We ran r2SCAN on NiPdSi2 (space group Pmc21) (uniaxial strain ε = -2.4% along [100]) and found that its DOS within ~0.2 eV of EF is 0.276 states/eV per atom and its uniaxial stress (tension positive) is -1.892 GPa.
We ran PET-OMAD-S (machine-learned potential) on NiCu4 (space group C2/m) (+1.5% biaxial strain in the (001) plane) and found that its volume per atom is 11.2 Å³/atom.
When In2PSb (space group Pmn21) is calculated with PET-MAD-S 1.6 (machine-learned potential), the min. optical phonon freq. at Γ (imag. as negative) is 42.55 cm-1.
We ran PBEsol on NiCu7In4 (space group P-3m1) and found that its volume per atom is 14.2 Å³/atom.
We ran r2SCAN on CdGa2SnO6 (space group P-6m2) (on the lattice of CdIn2SnO6) and found that its average nearest-neighbour interatomic distance is 2.070 Å and its mean Ga-site bond distance (CN = 6) is 2.253 Å.
When V2Ta5C6Si (space group R3m) (+1% isotropic strain within the (0001) plane) is calculated with r2SCAN, the volume per atom is 11.5 Å³/atom.
When ordered GaTe0.5Se0.5 (space group P63mc) is calculated with rev-vdW-DF2 (remark: without LO-TO splitting), the highest-frequency Γ mode without LO–TO splitting is 283 cm-1.
We ran PET-OMat-S (machine-learned potential) on B2 AlNi (-0.8% isotropic strain within the (111) plane) and found that its strain energy per atom is 1.760 meV/atom and its direction-averaged in-plane stress σip (positive for tension) is -2.959 GPa.
When MgSn3O4 (space group Cm) is calculated with HSE06, the theoretical lowest direct bandgap is 1.928 eV.
We ran HSEsol on ordered Sn0.5Ge0.5O2 (space group P-3m1) and found that its theoretical band gap is 3.01 eV.
We ran MACE-MPA-0 (machine-learned potential) on Rb2Pd3Te4 (space group Fddd) and found that its min. optical phonon freq. at Γ (imag. as negative) is 15.76 cm-1.
We ran PBEsol on Nb4Ta3N7 (space group C2/m) and found that its a-axis length is 13.39 Å, its unit-cell parameter b is 3.091 Å, its lattice parameter c is 7.677 Å, its mass per unit volume is 11.42 g/cm^3, its average nearest-neighbour interatomic distance is 2.164 Å and its conventional unit-cell parameter β is 112.1 °.
When Zn6STe5 (space group Cm) is calculated with PET-MAD-S 1.6+D3(BJ) (machine-learned potential), the bulk modulus B0 is 53 GPa.
When Nb2LiKO6 (space group R3m) is calculated with HSE06, the theoretical band gap is 3.40 eV.
We ran WC on MoLiP2O8 (space group P3) and found that its net magnetization is 0.08 μB per atom.
We ran GFN1-xTB (tight binding) on Mo3TiS8 (space group P-6m2) (remark: doubtful: it relaxed to a cell whose proportions differ from the given one's by over 8%) and found that its bulk modulus B0 is 54 GPa.
We ran PBEsol on SnGe3Se4 (space group C2/m) (-1% biaxial strain in the (001) plane) and found that its strain energy per atom is 1.991 meV/atom and its direction-averaged in-plane stress σip (positive for tension) is -1.348 GPa.
When PbLiN (space group P42/mmc) (at 6 gigapascals) is calculated with PET-MAD-S 1.6 (machine-learned potential), the volume per atom is 15.6 Å³/atom.
We ran PBE on NbTaAg2O6 (space group R3) (-1% isotropic strain within the (0001) plane) and found that its perpendicular strain ε⊥ along the (0001) normal is 0.976 %.
When Hf2SrBaO6 (space group P4/mmm) (+2.25% shear, axes [001] and [110]) is calculated with r2SCAN (remark: doubtful), the orientationally averaged effective hole mass (harmonic average) is 1.258 m0.
We ran RPBE on Cu6PtNi (space group Fm-3m) and found that its formation enthalpy is -0.05 eV atom⁻¹.
We ran PET-OMat-S (machine-learned potential) on Rh3Hf (space group Pm-3m) (at 5 gigapascals) and found that its min. optical phonon freq. at Γ (imag. as negative) is 132.2 cm-1.
We ran PBEsol on MgNaF3 (space group Cmcm) (relaxed from Cmc2_1) and found that its bulk modulus B0 is 65 GPa. As measured, MgNaF3 (Cmcm) has a bulk modulus of 54 GPa (powder, high-pressure XRD equation of state extrapolated to zero pressure).
We ran PET-OMat-S (machine-learned potential) on SnHfO4 (space group Cmmm) and found that its volume per atom is 12.7 Å³/atom.